Computed values

Q: What does DFT-r2SCAN give for HfZr₂C₃ [P3̄m1, trigonal]?
A: The modulus of elasticity in shear is 179 GPa and the elastic modulus is 428 GPa.

When V5Si3 (I4/mcm) is measured, the shear modulus is 101 GPa and the Young's modulus is 257 GPa (D8m).
Task: estimate the DFT-PBEsol result for tetragonal pentavanadium trisilicide.
Answer: modulus of elasticity in shear 130 GPa and elastic modulus 323 GPa

Task: estimate the DFT-r2SCAN result for cubic antiperovskite Mn₃InN.
Answer: modulus of elasticity in shear 63 GPa and elastic modulus 156 GPa

Q: What does DFT-r2SCAN give for PaMnSi [Pnma]?
A: The modulus of elasticity in shear is 66 GPa and the elastic modulus is 163 GPa.

Task: estimate the DFT-r2SCAN result for Pr₂CuGa₃ [P3m1, trigonal].
Answer: modulus of elasticity in shear 28 GPa and elastic modulus 74 GPa

Q: What does DFT-r2SCAN give for Lu₁₁Y₁₂HfO₂₆(O₂)₁₁ [P1, triclinic]?
A: The modulus of elasticity in shear is 65 GPa and the elastic modulus is 172 GPa.

Task: estimate the DFT-PBEsol result for BeGa₂S₄ [I4̄, tetragonal].
Answer: modulus of elasticity in shear 38 GPa and elastic modulus 92 GPa

In the lab, Y2Si2O7 (C2/m) shows a shear modulus of 65 GPa and a Young's modulus of 170 GPa.
Task: estimate the DFT-r2SCAN result for β-Y2Si2O7 [C2/m].
Answer: modulus of elasticity in shear 62 GPa and elastic modulus 164 GPa

Q: What does DFT-r2SCAN give for TbMgNi [Cmcm]?
A: The modulus of elasticity in shear is 28 GPa and the elastic modulus is 74 GPa.

Q: What does DFT-PBEsol give for YNi₂Si [Pnma, orthorhombic]?
A: The modulus of elasticity in shear is 60 GPa and the elastic modulus is 158 GPa.

Task: estimate the DFT-r2SCAN result for SrNi₁₀Sb₆ [Pnma, orthorhombic].
Answer: modulus of elasticity in shear 31 GPa and elastic modulus 85 GPa

Task: estimate the DFT-r2SCAN result for Ti₆N₅ [C2/m, monoclinic].
Answer: modulus of elasticity in shear 147 GPa and elastic modulus 371 GPa

Q: What does DFT-r2SCAN give for Ta₅Ge₃B [P6₃/mcm, hexagonal]?
A: The modulus of elasticity in shear is 123 GPa and the elastic modulus is 311 GPa.

Task: estimate the r2SCAN+rVV10 result for Au3Sn4 [R-3m].
Answer: modulus of elasticity in shear 18 GPa and elastic modulus 49 GPa

Task: estimate the r2SCAN+U result for Al₂WO₆ [P4₂/mnm, tetragonal].
Answer: modulus of elasticity in shear 146 GPa and elastic modulus 364 GPa

Measurements on Ta0.2W0.8 (alloy, Im-3m) find a Young's modulus of 321 GPa (polycrystal, powder metallurgy, read from smoothed curve).
Q: What does DFT-r2SCAN give for TaW4 [I4/m]?
A: The modulus of elasticity in shear is 136 GPa and the elastic modulus is 354 GPa.

Q: What does DFT-r2SCAN give for TcAg₈Ge₇Si₈P₂₄ [Cm, monoclinic]?
A: The modulus of elasticity in shear is 43 GPa and the elastic modulus is 111 GPa.

Q: What does DFT-r2SCAN give for BaCa₂Sn₂O₇ [Cmc2₁, orthorhombic]?
A: The modulus of elasticity in shear is 71 GPa and the elastic modulus is 181 GPa.

Q: What does DFT-r2SCAN give for Pd₆Ag₅Sb [Pmmm, orthorhombic]?
A: The modulus of elasticity in shear is 39 GPa and the elastic modulus is 108 GPa.

Q: What does r2SCAN+rVV10 give for SbC₂N₂H₅F₆ [P2₁/c, monoclinic]?
A: The modulus of elasticity in shear is 10 GPa and the elastic modulus is 25 GPa.

Task: estimate the DFT-r2SCAN result for CaLa₂SnO₆ [R3, rhombohedral].
Answer: modulus of elasticity in shear 47 GPa and elastic modulus 125 GPa

Task: estimate the DFT-r2SCAN result for LaThPd6 [P4/mmm].
Answer: modulus of elasticity in shear 55 GPa and elastic modulus 145 GPa

Task: estimate the DFT-r2SCAN result for CaPtAl3 [I4mm].
Answer: modulus of elasticity in shear 37 GPa and elastic modulus 97 GPa

Task: estimate the DFT-r2SCAN result for BaCr2As2 [I4/mmm].
Answer: modulus of elasticity in shear 30 GPa and elastic modulus 76 GPa

Q: What does r2SCAN+U give for cobalt hydroxyarsenate [Pnnm, orthorhombic]?
A: The modulus of elasticity in shear is 36 GPa and the elastic modulus is 96 GPa.

Q: What does DFT-r2SCAN give for BaLa₂Ru [R3̄m, rhombohedral]?
A: The modulus of elasticity in shear is 8 GPa and the elastic modulus is 22 GPa.

Q: What does DFT-r2SCAN give for PtCuGe24Si32P6 [P1]?
A: The modulus of elasticity in shear is 56 GPa and the elastic modulus is 139 GPa.

Q: What does r2SCAN+rVV10 give for HgTa₂O₆ [Pbcn, orthorhombic]?
A: The modulus of elasticity in shear is 43 GPa and the elastic modulus is 116 GPa.

Q: What does r2SCAN+rVV10 give for YZr4N4 [I4/m]?
A: The modulus of elasticity in shear is 129 GPa and the elastic modulus is 320 GPa.

Task: estimate the r2SCAN+rVV10 result for AgCuSnTe₃ [P2₁/m, monoclinic].
Answer: modulus of elasticity in shear 12 GPa and elastic modulus 33 GPa

Task: estimate the DFT-r2SCAN result for CaPt2In3 [C2/m].
Answer: modulus of elasticity in shear 18 GPa and elastic modulus 50 GPa

Q: What does DFT-r2SCAN give for In₈Tc(PF₆)₇F₆ [P1, triclinic]?
A: The modulus of elasticity in shear is 5 GPa and the elastic modulus is 12 GPa.